HfMoNb2Ge2 in I4mm by OFR2 (remark: doubtful: it includes the strain energy of another functional's geometry) -> formation energy per atom -0.34 eV/atom
NaBrF₄ in I4̄, no. 82 by HSE06 -> calculated energy band gap 5.26 eV
YRh2Sn in I4/mmm by PET-MAD-S 1.6 (machine-learned potential) (remark: doubtful: it relaxed to a cell whose proportions differ from the given one's by over 8%; without LO-TO splitting) -> ω_max(Γ) 197 cm^-1
Sr₄ZnIn in P4/mmm, no. 123 by PBEsol -> volume 36.9 A^3/atom
2H-SiC in P6₃mc, no. 186, shear strain of +3% between the [11̄00] and [112̄0] directions by Tersoff (force field) -> energy difference ΔE with respect to the unstrained lattice 5.316 meV atom⁻¹, shear stress σs 5.483 GPa
ZrTiCl₅F in I4mm, no. 107 by SOGGA (remark: not the ground state) -> DOS within ~0.4 eV of EF 0.467 states/eV per atom, near-EF spin polarization 69.06 %, maximum atom-resolved spin moment 1.332 μ_B
Ga₃AlP₃N in Pmm2, no. 25 by PET-OMat-S (machine-learned potential) -> volume 17.9 A^3/atom
Mg₂Pb₄S₅Se in Pmm2, no. 25 by BEEF-vdW -> formation energy per atom -0.85 eV/atom
SrPb3S4 in R-3m, +0.5% uniaxial strain along [1-100] by r²SCAN -> lowest zone-centre optic mode frequency (negative when imaginary) 32.55 cm^-1
CuSb₂ in Pnnm, no. 58 by SCAN+rVV10 -> volume 22.5 A^3/atom
Pt₅SnP in P4/mmm, no. 123 by LDA -> formation energy per atom -0.39 eV/atom
HfS₂ in P2₁/c, no. 14 by PBEsol (remark: doubtful) -> static εr 22.3; vs experiment: HfS2 (CdI2 type, P-3m1): static permittivity = 20.5 (in the basal plane, 298 K, infrared reflectance)
stannite Ag₂ZnSiS₄ by r²SCAN -> density 4.373 g/cm^3, mean NN distance 2.271 angstrom, length of lattice vector a 5.254 angstrom, c lattice constant 12.03 angstrom, average of the 4 shortest interatomic distances from the Zn site 2.361 angstrom; vs experiment: Ag2ZnSiS4 (monoclinic, Pc): density = 4.366 g/cm³ (calculated from X-ray cell)
MnWPt₁₀ in C2/m, no. 12 by vdW-DF-cx (remark: not the ground state) -> total magnetic moment per atom 0.37 μB/atom
NaMoCl₆ in R3̄, no. 148 by OFR2 -> formation energy per atom -1.20 eV/atom
HgZn₃STe₃ in P3m1, no. 156 by HSE12 -> volume 28.0 A^3/atom
CaN₂Cl₂ in C2/m, no. 12 by optB86b-vdW -> CBM effective mass 2.26 mₑ
Ga₃AlPBiAs₂ in Pm, no. 6 by GFN1-xTB (tight binding) -> bulk modulus 52 GPa
MgGeP₂ in I4̄2d, no. 122 by PBEsol -> volume 21.9 A^3/atom
MnPt3 in Pm-3m, on the lattice of MnFe3 by HSE06 -> DOS within ~0.2 eV of EF 0.419 states/eV per atom, near-EF spin polarization 21.94 %, maximum atom-resolved spin moment 4.195 μ_B; vs experiment: unstrained MnPt3 (Cu3Au type, Pm-3m): ordered moment = 3.6 μB (for Mn, 77 K, neutron diffraction and magnetization)
MgTl2SiSe4 in I-42m by GLLB-SC -> calculated energy band gap 1.71 eV
Zr₂PdNi₃Al₂ in P3m1, no. 156 by EAM (force field) -> bulk modulus 115 GPa
SrRuRhSi₂ in I4̄m2, no. 119 by PBEsol -> ρ0λ within the basal plane 20.02 10⁻¹⁶ Ω m², ρλ product along [001] 11.63 10⁻¹⁶ Ω m², Poisson's ratio (Hill) 0.208, longitudinal acoustic velocity (polycrystalline average) 5.507 km/s, transverse wave speed cT in a polycrystalline solid 3.343 km/s, elastic Debye temperature θD 423.0 K
MgCuAgHfTe₄ in I4̄, no. 82 by PBEsol (remark: doubtful) -> harmonic mean of the directional hole effective masses 2.461 mₑ
K₂ThCu₂S₄ in C2/m, no. 12, +1% isotropic strain within the (100) plane by CAM-B3LYP+SOC -> calculated min. direct gap 4.898 eV; vs experiment: unstrained K2ThCu2S4 (C2/m): optical gap = 2.17 eV (at an unstated temperature, by optical spectroscopy)
Rh2FeAl in P4/mmm by HSEsol (remark: without LO-TO splitting) -> ω_max(Γ) 323 cm^-1
TiAu₅ in Cmmm, no. 65 by HSEsol -> DOS within ~0.2 eV of EF 0.337 states/eV per atom, near-EF spin polarization 7.08 %, maximum atom-resolved spin moment 0.918 μ_B
AsSeBr in P3m1, no. 156 by rev-vdW-DF2 -> bulk modulus 29 GPa
Pt6SnPb5 in R32, -2.25% biaxial strain in the (0001) plane by PET-MAD-S 1.6 (machine-learned potential) -> energy difference ΔE with respect to the unstrained lattice 11.73 meV atom⁻¹, mean in-plane normal stress in the tension-positive convention -3.800 GPa
Zn3N2 in C2/m by HSEsol (remark: doubtful) -> calculated energy band gap 0.43 eV; vs experiment: Zn3N2 (cubic anti-bixbyite, Ia-3): band gap = 1.2 eV (film, optical transmittance and reflectance)
PdPtS₄ in P2/m, no. 10 by SCAN+rVV10 -> volume 18.4 A^3/atom
VGe in P2₁3, no. 198 by r²SCAN -> volume 14.2 A^3/atom